Simulation summary

* AgInS2 [R-3m]: r2SCAN+rVV10 total (electronic + ionic) dielectric constant 22.7
* α-Zn2V2O7 [C2/c]: r²SCAN total (electronic + ionic) dielectric constant 9.4 [measured: static permittivity 9.67 (polycrystal, microwave dielectric measurement)]